Q: What does DFT (PBE) give for CdSn$_3$O$_4$ (P4/mmm, no. 123)?
A: The volume is 16.3 Å³/atom.

Q: What does DFT (PBEsol) give for tetragonal WO$_3$ (P4/ncc, no. 130) (under 4 GPa)?
A: The volume is 12.9 Å³/atom.
As measured, WO3 (P4/ncc) at ambient pressure has a volume of 13.74 Å³/atom (diffraction).

Q: What does DFT (PBE) give for Pb$_2$Hg$_2$SeTe$_3$ (Cm, no. 8)?
A: The volume is 36.1 Å³/atom.

Task: estimate the PET-OMat-S (machine-learned potential) result for 21R-SiC (R3m) (+0.8% biaxial strain in the (10-10) plane).
Answer: volume 10.6 Å³/atom
Measurements on unstrained SiC (P3m1) find a volume of 10.35 Å³/atom (diffraction).

Task: estimate the SevenNet-0 (machine-learned potential) result for CdSiCS (P3m1, no. 156) (uniaxial strain ∥ [0001]: -1%).
Answer: volume 15.9 Å³/atom

Q: What does DFT (PBEsol) give for LiRuIn2 (Fm-3m)?
A: The volume is 16.6 Å³/atom.
Experiment gives it a volume of 16.69 Å³/atom (diffraction).

Q: What does MEAM (force field) give for hcp Li?
A: The volume is 21.3 Å³/atom.
Measurements on Li (P63/mmc) find a volume of 21.34 Å³/atom (78 K, diffraction).

Task: estimate the r2SCAN meta-GGA result for Ta3Nb2C5 (I4/mmm).
Answer: volume 11.3 Å³/atom

Task: estimate the DFT (PBEsol) result for W2TiGeSi5 (I4mm) (+1% biaxial strain in the (001) plane).
Answer: volume 14.0 Å³/atom

Task: estimate the MACE-MPA-0+D3(BJ) (machine-learned potential) result for Sc$_2$GaAlN$_4$ (Imm2, no. 44) (uniaxial strain ∥ [010]: +0.5%).
Answer: volume 10.2 Å³/atom

Q: What does LAK give for Ru$_3$HgC (Pm$\bar{3}$m, no. 221) (remark: doubtful)?
A: The volume is 14.5 Å³/atom.

Task: estimate the MACE-MPA-0 (machine-learned potential) result for ZnSnN$_2$ (R3m, no. 160).
Answer: volume 14.1 Å³/atom

Q: What does DFT (PBE) give for KBiZr$_2$O$_6$ (P4/mmm, no. 123)?
A: The volume is 14.4 Å³/atom.

Task: estimate the DFT (PBE) result for AuGa$_3$ (Fm$\bar{3}$m, no. 225).
Answer: volume 18.6 Å³/atom

Q: What does DFT (PBEsol) give for PdAg$_3$Cu$_2$Sn$_2$ (Pm, no. 6) (biaxially strained by +0.5% in the (100) plane)?
A: The volume is 16.4 Å³/atom.

Q: What does PBE+rVV10L give for TaWMo$_2$Si$_8$ (Cmm2, no. 35) (under 3 GPa)?
A: The volume is 13.6 Å³/atom.

Task: estimate the optB88-vdW result for GeSn$_3$C$_4$ (R3m, no. 160).
Answer: volume 16.4 Å³/atom

Task: estimate the PET-OMat-S+D3(BJ) (machine-learned potential) result for Ga$_2$SbAs (P3m1, no. 156) (P3m1 site ordering, fraction of unlike pairs = 38%).
Answer: volume 25.9 Å³/atom

Q: What does PET-OMat-S (machine-learned potential) give for ZrTiVSi$_3$ (Amm2, no. 38)?
A: The volume is 15.6 Å³/atom.

Task: estimate the DFT (PBEsol) result for ZnSiN$_2$ (P3m1, no. 156) (uniaxial strain ∥ [0001]: +1%).
Answer: volume 10.5 Å³/atom

Q: What does PET-MAD-S 1.6 (machine-learned potential) give for PbZr$_3$O$_4$F$_6$ (Fm$\bar{3}$m, no. 225) (under 12 GPa)?
A: The volume is 11.0 Å³/atom.

Q: What does SevenNet-l3i5+D3(BJ) (machine-learned potential) give for ZnSiO$_3$ (Cm, no. 8)?
A: The volume is 10.0 Å³/atom.
As measured, ZnSiO3 (C2/c) has a volume of 11.05 Å³/atom (diffraction).

Task: estimate the EAM (force field) result for gamma-TiCu (uniaxial strain ∥ [100]: -1.6%).
Answer: volume 14.8 Å³/atom
Measurements on unstrained TiCu (P4/nmm) find a volume of 14.22 Å³/atom (diffraction).

Task: estimate the DFT (PBE) result for NbN (I4$_1$md, no. 109).
Answer: volume 10.9 Å³/atom
Experimentally, NbN (Fm-3m) has a volume of 10.52 Å³/atom (diffraction).

Q: What does PET-MAD-S 1.6 (machine-learned potential) give for WMo3N4 (P-3m1) (-0.75% uniaxial strain along [0001])?
A: The volume is 10.0 Å³/atom.

Task: estimate the PET-MAD-S 1.6 (machine-learned potential) result for SiGe (R$\bar{3}$m, no. 166).
Answer: volume 21.4 Å³/atom

Q: What does DFT (PBEsol) give for HfTiGe$_2$Si$_2$ (F222, no. 22) (biaxially strained by +0.8% in the (010) plane)?
A: The volume is 16.2 Å³/atom.

Q: What does DFT (PBEsol) give for beta-SbO$_2$ (C2/c, no. 15)?
A: The volume is 12.8 Å³/atom.
When it is measured, the volume is 12.66 Å³/atom (diffraction).

Q: What does r2SCAN meta-GGA give for rock-salt TiC?
A: The volume is 10.2 Å³/atom.
As measured, it has a volume of 10.13 Å³/atom (diffraction).

Task: estimate the PET-OMAD-S (machine-learned potential) result for Au$_2$GaAl$_3$ (Pmmm, no. 47).
Answer: volume 18.7 Å³/atom

Task: estimate the DFT (PBE) result for Ba$_2$HfZrO$_6$ (P4/mmm, no. 123).
Answer: volume 15.1 Å³/atom

Q: What does MACE-MPA-0 (machine-learned potential) give for MnFePtNi$_5$ (P4/mmm, no. 123) (biaxially strained by -1% in the (100) plane)?
A: The volume is 11.9 Å³/atom.